First-principles data

With PET-OMAD-S (machine-learned potential), we obtain for rhombohedral Sn2Mg2As3(11-20) (space group R3m, rhombohedral) (film thickness 8.1 Å) a surface energy σ of 0.56 J/m².

With HSE06, we obtain for a neutral In-on-Al antisite in Cu2InAlO4 (space group P2/m) (32-atom cell) a theoretical largest Eg near the Fermi energy of 2.413 eV and a theoretical E_gap (HOMO-LUMO) of 2.413 eV.

Calculations on tetragonal ZrHf3O8 (space group I-42m, tetragonal) with r2SCAN (remark: doubtful) yield a harmonic average of the effective mass of holes over crystal directions of 1.213 m_e.

Calculations on P replacing N (P_{N}) (site 2 of 6) in triclinic Al2GaIn3N6 (space group P1, triclinic) (1 out of 12) with r2SCAN yield a lattice parameter along the a axis of 3.350 Å, a b lattice parameter of 5.447 Å, a lattice parameter c of 9.127 Å, a mean nearest-neighbor distance dNN of the dopant site of 2.211 Å and a ΔV_atom/V_atom of 4.995 %.

With LDA, we obtain for a neutral W monovacancy (V_{W}) (site 3 of 3) in orthorhombic MoW3S8 (space group Pmm2, orthorhombic) (24-atom host supercell, chemical potentials taken from the elemental phases) (remark: doubtful: it includes the strain energy of another functional's geometry) a formation energy of 6.88 eV.

Calculations on rhombohedral In2SeS (space group R3m, rhombohedral) with PBE+D3(BJ) (remark: without LO-TO splitting) yield a maximum zone-center phonon frequency (no LO-TO splitting) of 264 cm⁻¹.

With PBEsol, we obtain for FeB-type NiY(010) (film thickness 6.1 Å) a surface energy σ of 1.45 J/m².

With PBEsol, we obtain for SiSn (space group R-3m) an atomic volume of 26.7 Å^3/atom.

Calculations on rhombohedral Mo3WTa3 (space group R3m, rhombohedral) with PBEsol yield a lattice parameter along the a axis of 4.501 Å and a lattice parameter c of 19.45 Å.

Experimentally, CdSe (wurtzite, P63mc) has an electron affinity of 4.95 eV (300 K). With LAK, we obtain for zinc blende cadmium selenide(110) (film thickness 11.0 Å) a conduction band minimum below the vacuum level of 4.28 eV.

With PBEsol, we obtain for dhcp silver(0001) (film thickness 16.3 Å) an average nearest-neighbor distance of 2.859 Å, a film thickness (nucleus to nucleus) of 13.98 Å and a separation of the closest pair of atoms of 2.857 Å.

Calculations on Na replacing Sn (Na_{Sn}) in monoclinic SnPb2Se2Te (space group C2/m, monoclinic) (1 out of 5) with PBE yield a theoretical E_gap (HOMO-LUMO) of 0.000 eV.

In experiments on YTaO4 (P2/c), the volume is 12.21 Å³/atom (diffraction). With PBE, we obtain for M-YTaO4 (space group C2/c) an atomic volume of 12.6 Å^3/atom.

With PET-MAD-S 1.6 (machine-learned potential), we obtain for the (100) surface of CdHg4Se5 (space group I-4m2) (8.9 Å film) a surface energy σ of 0.23 J/m².

Calculations on orthorhombic Sr3BaS6 (space group Imm2, orthorhombic) with PBEsol+D3(BJ) yield an atomic volume of 24.2 Å^3/atom.

Calculations on a neutral Zn vacancy (next to 3 S and 1 Se) in Zn2SSe (space group R3m) (28-atom cell, from the pure elements) with PBE yield a formation energy of 3.59 eV.

With SCAN, we obtain for TiGe2SiO8 (space group Pmmn) an average electron effective mass of 1.12 m_e.

With PET-OMat-S (machine-learned potential), we obtain for Cd replacing Cu (Cd_{Cu}) in orthorhombic CuMgP (space group Pnma, orthorhombic) (1 out of 8) an energy of substitution of 1.43 eV.

Calculations on L12 lanthanum tristannide(111) (film thickness 5.5 Å) with PBEsol yield an average nearest-neighbor distance of 3.199 Å, a film thickness (nucleus to nucleus) of 2.670 Å and a separation of the closest pair of atoms of 3.149 Å.

Measurements on GeSe (Pnma) find a work function of 5.27 eV (photoemission). Calculations on a two-dimensional structure of rhombohedral germanium selenide (space group R3m, rhombohedral) (3 monolayers) with rev-vdW-DF2 (remark: doubtful) yield a vacuum work function of 3.78 eV.

With PBE, we obtain for As replacing P (As_{P}) in tetragonal FeLiP (space group P4/nmm, tetragonal) (1 out of 8) a lattice parameter along the a axis of 3.710 Å, a lattice parameter c of 5.929 Å, a mean dopant-site bond length (CN = 4) of 2.339 Å and a ΔV_atom/V_atom of 1.173 %.

With PBEsol+D3(BJ), we obtain for trigonal Zn2PBr (space group P3m1, trigonal) a frequency of the lowest Γ-point optical mode (negative values denote imaginary frequencies) of 61.20 cm⁻¹.

Calculations on monoclinic NbTaP2 (space group Pc, monoclinic) with r2SCAN yield a ΔEf of -1.07 eV atom⁻¹.

In the lab, MoP (P-6m2) shows a volume of 14.35 Å³/atom (diffraction). Calculations on MoP (space group P-6m2) with PBEsol yield an atomic volume of 14.1 Å^3/atom.